Simulation summary

ordered InP0.75Sb0.25 in P-43m was studied in DFT-LDA, where its VRH shear modulus G equals 29.16 GPa, its Young's modulus (Voigt–Reuss–Hill average) equals 75.76 GPa, its C11 equals 88.94 GPa, its C12 equals 49.84 GPa, its C44 equals 38.12 GPa and its Poisson's ratio ν_H in the Hill approximation equals 0.299.

AlCo2Nb in P4/mmm was studied in MACE-MPA-0 (machine-learned potential), where its VRH shear modulus G equals 87.22 GPa, its Young's modulus (Voigt–Reuss–Hill average) equals 228.7 GPa, its C11 equals 299.1 GPa, its C12 equals 116.7 GPa, its C13 equals 164.3 GPa and its C33 equals 350.1 GPa.

Within DFT-LDA, B1 HLi is found to have a VRH shear modulus G of 49.06 GPa, a Young's modulus (Voigt–Reuss–Hill average) of 104.9 GPa, a C11 of 101.4 GPa, a C12 of 10.23 GPa and a C44 of 51.50 GPa. In experiments on it, the shear modulus is 35 GPa (polycrystal, 298 K, 7Li isotope, ultrasound), the Young's modulus is 77.6 GPa (powder, ultrasonic pulse-echo), the C11 is 66.8 GPa (single crystal, 298 K, 7Li isotope, adiabatic), the C12 is 14.8 GPa (NaCl type, single crystal, 298 K, 7Li isotope, ultrasonic) and the C44 is 47.2 GPa (0 K, adiabatic, 7Li isotope).

Al2AuCu in P2/m was studied in PET-OMAD-S (machine-learned potential), where its VRH shear modulus G equals 49.67 GPa, its Young's modulus (Voigt–Reuss–Hill average) equals 131.0 GPa, its Poisson's ratio ν_H in the Hill approximation equals 0.319, its longitudinal sound velocity v_l (polycrystalline) equals 4.595 km/s, its shear sound speed (polycrystalline) equals 2.371 km/s and its elastic Debye temperature θ_D equals 322.1 K.

CaCN2 in C2/m was studied in DFT (PBEsol), where its VRH shear modulus G equals 19.26 GPa, its Young's modulus (Voigt–Reuss–Hill average) equals 53.20 GPa, its Poisson's ratio ν_H in the Hill approximation equals 0.381, its longitudinal sound velocity v_l (polycrystalline) equals 6.569 km/s, its shear sound speed (polycrystalline) equals 2.878 km/s and its elastic Debye temperature θ_D equals 398.6 K.

Within PET-OMAD-S (machine-learned potential), SeZn is found to have a VRH shear modulus G of 27.78 GPa, a Young's modulus (Voigt–Reuss–Hill average) of 72.56 GPa, a ΔE relative to the WZ phase of -3.16 meV atom⁻¹, a Poisson's ratio ν_H in the Hill approximation of 0.306, a longitudinal sound velocity v_l (polycrystalline) of 4.308 km/s and a shear sound speed (polycrystalline) of 2.277 km/s. Measurements on SeZn (F-43m) find a shear modulus of 29.1 GPa, a Young's modulus of 70 GPa (polycrystal, CVD), a Poisson's ratio of 0.28 (sphalerite, CVD material), a longitudinal speed of sound of 4.37 km/s and a transverse speed of sound of 2.46 km/s.

Heusler Cu2InY in Fm-3m was studied in PET-OMAD-S (machine-learned potential), where its VRH shear modulus G equals 36.76 GPa, its Young's modulus (Voigt–Reuss–Hill average) equals 97.12 GPa, its C11 equals 128.1 GPa, its C12 equals 71.54 GPa, its C44 equals 43.81 GPa and its Poisson's ratio ν_H in the Hill approximation equals 0.321.

Within PET-OMAD-S (machine-learned potential), AsGa is found to have a VRH shear modulus G of 37.59 GPa, a Young's modulus (Voigt–Reuss–Hill average) of 94.23 GPa, a C11 of 97.14 GPa, a C12 of 46.94 GPa, a C44 of 49.27 GPa and a Poisson's ratio ν_H in the Hill approximation of 0.253. Measurements on AsGa (F-43m) find a shear modulus of 46.6 GPa, a Young's modulus of 119 GPa (single crystal), a C11 of 118.8 GPa (single crystal, 293 K, ultrasonic), a C12 of 53.8 GPa (zinc blende, 300 K), a C44 of 59.4 GPa (at room temperature, on a single crystal) and a Poisson's ratio of 0.29 (sphalerite).

AuCu3-type ScIn3 in Pm-3m was studied in PET-OMAD-S (machine-learned potential), where its VRH shear modulus G equals 26.52 GPa, its Young's modulus (Voigt–Reuss–Hill average) equals 69.76 GPa, its C11 equals 95.53 GPa, its C12 equals 46.62 GPa, its C44 equals 28.00 GPa and its Poisson's ratio ν_H in the Hill approximation equals 0.315.

As4La3Y in Pm-3m was studied in DFT (PBEsol), where its VRH shear modulus G equals 43.76 GPa, its Young's modulus (Voigt–Reuss–Hill average) equals 109.4 GPa, its maximum zone-centre vibrational frequency of the computational cell equals 169.8 1/cm, its alloy formation enthalpy from the Fm-3m parent compounds YAs and LaAs equals 30.21 meV atom⁻¹, its Poisson's ratio ν_H in the Hill approximation equals 0.250 and its longitudinal sound velocity v_l (polycrystalline) equals 4.639 km/s.

RuSe2 in Pa-3 was studied in DFT (PBEsol), where its VRH shear modulus G equals 102.7 GPa, its Young's modulus (Voigt–Reuss–Hill average) equals 254.2 GPa, its C11 equals 346.8 GPa, its C12 equals 68.19 GPa and its C44 equals 83.65 GPa.

ordered GaP0.5As0.5 in R-3m (at the lattice parameters of Al2PAs) was studied in MACE-MPA-0 (machine-learned potential), where its VRH shear modulus G equals 46.05 GPa, its Young's modulus (Voigt–Reuss–Hill average) equals 120.7 GPa, its C11 equals 165.4 GPa, its C12 equals 70.49 GPa, its C13 equals 83.93 GPa and its C33 equals 146.4 GPa.

Within DFT (PBEsol), GeMgN2 in R3m ((0001) in-plane biaxial strain of -2.4%) is found to have a VRH shear modulus G of 70.91 GPa, a Young's modulus (Voigt–Reuss–Hill average) of 185.7 GPa, a C11 of 304.9 GPa, a C12 of 117.8 GPa and a C13 of 69.40 GPa.

Within PET-OMAD-S (machine-learned potential), rock-salt CdO (at 8 GPa) is found to have a VRH shear modulus G of 55.23 GPa, a Young's modulus (Voigt–Reuss–Hill average) of 150.3 GPa, a C11 of 277.3 GPa, a C12 of 131.2 GPa, a C44 of 45.76 GPa and a Poisson's ratio ν_H in the Hill approximation of 0.361.

Within MACE-MPA-0 (machine-learned potential), Mg3PbS4 in Pm-3m is found to have a VRH shear modulus G of 33.21 GPa, a Young's modulus (Voigt–Reuss–Hill average) of 83.73 GPa, a maximum zone-centre vibrational frequency of the computational cell of 233.3 1/cm, an alloy formation enthalpy from the Fm-3m parent compounds PbS and MgS of 169.4 meV atom⁻¹, a Poisson's ratio ν_H in the Hill approximation of 0.261 and a longitudinal sound velocity v_l (polycrystalline) of 5.000 km/s.

Within PET-OMat-S (machine-learned potential), BGa2AlN4 in P-42m is found to have a VRH shear modulus G of 139.9 GPa, a Young's modulus (Voigt–Reuss–Hill average) of 343.3 GPa, a C11 of 348.6 GPa, a C12 of 139.3 GPa, a C13 of 148.4 GPa and a C33 of 316.3 GPa.

rock-salt CaS in Fm-3m was studied in PET-OMAD-S (machine-learned potential), where its VRH shear modulus G equals 40.21 GPa, its Young's modulus (Voigt–Reuss–Hill average) equals 99.08 GPa, its C11 equals 134.8 GPa, its C12 equals 25.05 GPa, its C44 equals 32.58 GPa and its Poisson's ratio ν_H in the Hill approximation equals 0.232.

B2PSb in R3m was studied in DFT (PBEsol), where its VRH shear modulus G equals 109.4 GPa, its Young's modulus (Voigt–Reuss–Hill average) equals 255.8 GPa, its C11 equals 280.7 GPa, its C12 equals 55.08 GPa and its C13 equals 42.37 GPa.

Within DFT (PBEsol), CdTe is found to have a VRH shear modulus G of 14.04 GPa, a Young's modulus (Voigt–Reuss–Hill average) of 37.85 GPa, a C11 of 52.73 GPa, a C12 of 35.74 GPa and a C44 of 19.66 GPa. As measured, CdTe (F-43m) has a shear modulus of 13.9 GPa (polycrystal), a Young's modulus of 36.5 GPa (polycrystal, 298 K, hot-pressed), a C11 of 53.5 GPa (300 K), a C12 of 36.5 GPa (single crystal, 293 K, ultrasonic) and a C44 of 20.44 GPa (zincblende, 300 K).

Within PET-OMAD-S (machine-learned potential), NaYS2 in R-3m (at 2 GPa) is found to have a VRH shear modulus G of 32.00 GPa, a Young's modulus (Voigt–Reuss–Hill average) of 80.73 GPa, a C11 of 115.2 GPa, a C12 of 34.28 GPa, a C13 of 34.96 GPa and a C33 of 77.09 GPa.

AlBP2 in P3m1 ((11-20) in-plane biaxial strain of +0.5%) was studied in DFT (PBEsol), where its VRH shear modulus G equals 71.81 GPa, its Young's modulus (Voigt–Reuss–Hill average) equals 175.4 GPa, its E(ε) − E(0) equals 0.661 meV atom⁻¹, its avg. in-plane stress (+ = tension) equals 1.362 GPa and its Poisson's ratio ν_H in the Hill approximation equals 0.221.

CSi in P3m1 ((0001) in-plane biaxial strain of -0.75%) was studied in DFT (PBEsol), where its VRH shear modulus G equals 169.0 GPa, its Young's modulus (Voigt–Reuss–Hill average) equals 402.6 GPa, its C11 equals 500.2 GPa, its C12 equals 99.76 GPa and its C13 equals 60.01 GPa. Experimentally, unstrained CSi (α, P63mc) has a shear modulus of 171 GPa and a Young's modulus of 400 GPa (ceramic, sintered).

C in Fd-3m was studied in PET-OMAD-S (machine-learned potential), where its VRH shear modulus G equals 471.1 GPa, its Young's modulus (Voigt–Reuss–Hill average) equals 1031 GPa, its C11 equals 960.4 GPa, its C12 equals 155.8 GPa, its C44 equals 523.4 GPa and its maximum zone-centre vibrational frequency of the computational cell equals 1272 1/cm. Experimentally, C (Fd-3m) has a shear modulus of 535.7 GPa (diamond, isotropic polycrystal average), a Young's modulus of 1140 GPa (diamond, approximate), a C11 of 1079 GPa (diamond, single crystal, 298 K, adiabatic), a C12 of 124 GPa (diamond, single crystal, 298 K, adiabatic) and a C44 of 550 GPa (diamond, single crystal, 298 K).

Within PET-OMAD-S (machine-learned potential), Ag in Fm-3m (at 6 GPa) is found to have a VRH shear modulus G of 48.14 GPa, a Young's modulus (Voigt–Reuss–Hill average) of 129.3 GPa, a C11 of 177.5 GPa, a C12 of 117.7 GPa, a C44 of 66.26 GPa and a Poisson's ratio ν_H in the Hill approximation of 0.343. Experiment gives Ag (Fm-3m) at ambient pressure a shear modulus of 30 GPa (bulk), a Young's modulus of 82.7 GPa (isotropic), a C12 of 91.5 GPa (single crystal, 293 K, ultrasonic), a C44 of 46.1 GPa and a Poisson's ratio of 0.37 (polycrystal, 295 K). Experiment gives Ag (cubic, Fm-3m) at ambient pressure a C11 of 122 GPa (298 K).